{"compound": "Ag2CdO4", "space_group": "I41/amd", "method": "r2SCAN meta-GGA", "dE_g/dP [meV/GPa]": -35.8, "calculated volume deformation potential of the band gap a_V [eV]": 2.23, "incompressibility K [GPa]": 62.3}
{"compound": "Cs3PaSn2S6", "space_group": "C2/m", "method": "r2SCAN+rVV10", "dE_g/dP [meV/GPa]": -47.8, "calculated volume deformation potential of the band gap a_V [eV]": 1.96, "calculated rate of change of the minimum vertical gap with the natural logarithm of volume [eV]": 1.63, "incompressibility K [GPa]": 41.1}
{"compound": "C14H13N5OZn", "space_group": "P-1, no. 2", "method": "r2SCAN+rVV10", "dE_g/dP [meV/GPa]": -47.8, "calculated volume deformation potential of the band gap a_V [eV]": 0.68, "calculated rate of change of the minimum vertical gap with the natural logarithm of volume [eV]": 0.78, "incompressibility K [GPa]": 14.2}
{"compound": "K(O2)F2", "space_group": "C2/m, no. 12", "method": "r2SCAN+rVV10", "dE_g/dP [meV/GPa]": -84.4, "calculated volume deformation potential of the band gap a_V [eV]": 1.50, "calculated rate of change of the minimum vertical gap with the natural logarithm of volume [eV]": 1.24, "logarithmic volume derivative of the magnetic moment": 0.35, "incompressibility K [GPa]": 17.7}
{"compound": "C16H16N2O10Zn", "space_group": "P1, no. 1", "method": "r2SCAN+rVV10", "dE_g/dP [meV/GPa]": 19.5, "calculated volume deformation potential of the band gap a_V [eV]": -0.41, "calculated rate of change of the minimum vertical gap with the natural logarithm of volume [eV]": -0.49, "incompressibility K [GPa]": 21.1}
{"compound": "KDy(CO3)2", "space_group": "C2/c", "method": "r2SCAN meta-GGA", "remark": "4f levels left out", "dE_g/dP [meV/GPa]": 42.5, "calculated volume deformation potential of the band gap a_V [eV]": -2.49, "calculated rate of change of the minimum vertical gap with the natural logarithm of volume [eV]": -2.49, "incompressibility K [GPa]": 58.6}
{"compound": "Zn3TeO6", "space_group": "R3, no. 146", "method": "r2SCAN meta-GGA", "dE_g/dP [meV/GPa]": 34.3, "calculated volume deformation potential of the band gap a_V [eV]": -5.75, "calculated rate of change of the minimum vertical gap with the natural logarithm of volume [eV]": -5.93, "incompressibility K [GPa]": 168}
{"compound": "CaLaON", "space_group": "R3m, no. 160", "method": "r2SCAN meta-GGA", "dE_g/dP [meV/GPa]": -19.9, "calculated volume deformation potential of the band gap a_V [eV]": 2.19, "calculated rate of change of the minimum vertical gap with the natural logarithm of volume [eV]": 1.86, "incompressibility K [GPa]": 110}
{"compound": "double perovskite Sr2MgMoO6", "space_group": "I4/m, no. 87", "method": "r2SCAN meta-GGA", "dE_g/dP [meV/GPa]": 10.0, "calculated volume deformation potential of the band gap a_V [eV]": -1.43, "calculated rate of change of the minimum vertical gap with the natural logarithm of volume [eV]": -1.44, "incompressibility K [GPa]": 143}
{"compound": "C9H10N4O3", "space_group": "P-1, no. 2", "method": "r2SCAN+rVV10", "dE_g/dP [meV/GPa]": -105, "calculated volume deformation potential of the band gap a_V [eV]": 1.30, "calculated rate of change of the minimum vertical gap with the natural logarithm of volume [eV]": 1.41, "incompressibility K [GPa]": 12.3}
{"compound": "CuP3O8", "space_group": "C2/m, no. 12", "method": "r2SCAN meta-GGA", "dE_g/dP [meV/GPa]": -127, "calculated volume deformation potential of the band gap a_V [eV]": 2.69, "calculated rate of change of the minimum vertical gap with the natural logarithm of volume [eV]": 2.59, "incompressibility K [GPa]": 21.1}
{"compound": "Li8Nb2O9", "space_group": "P-1, no. 2", "method": "r2SCAN meta-GGA", "dE_g/dP [meV/GPa]": 14.9, "calculated volume deformation potential of the band gap a_V [eV]": -1.57, "calculated rate of change of the minimum vertical gap with the natural logarithm of volume [eV]": -1.75, "incompressibility K [GPa]": 106}
{"compound": "BaTe2O6", "space_group": "Cmcm, no. 63", "measured": "bulk modulus 88 GPa (synchrotron X-ray diffraction in a diamond-anvil cell)", "method": "r2SCAN meta-GGA", "dE_g/dP [meV/GPa]": 32.3, "calculated volume deformation potential of the band gap a_V [eV]": -2.53, "calculated rate of change of the minimum vertical gap with the natural logarithm of volume [eV]": -0.50, "incompressibility K [GPa]": 78.2}
{"compound": "TlFeSe2", "space_group": "C2/m, no. 12", "method": "r2SCAN+rVV10", "dE_g/dP [meV/GPa]": -82.8, "calculated volume deformation potential of the band gap a_V [eV]": 2.06, "calculated rate of change of the minimum vertical gap with the natural logarithm of volume [eV]": 1.12, "logarithmic volume derivative of the magnetic moment": 0.27, "incompressibility K [GPa]": 24.8}
{"compound": "InO", "space_group": "I4/mmm, no. 139", "method": "r2SCAN meta-GGA", "dE_g/dP [meV/GPa]": 75.4, "calculated volume deformation potential of the band gap a_V [eV]": -7.26, "calculated rate of change of the minimum vertical gap with the natural logarithm of volume [eV]": -7.26, "incompressibility K [GPa]": 96.4}
{"compound": "Sr2Ga2O5", "space_group": "Pbca", "method": "r2SCAN meta-GGA", "dE_g/dP [meV/GPa]": 33.0, "calculated volume deformation potential of the band gap a_V [eV]": -2.57, "calculated rate of change of the minimum vertical gap with the natural logarithm of volume [eV]": -2.57, "incompressibility K [GPa]": 78.0}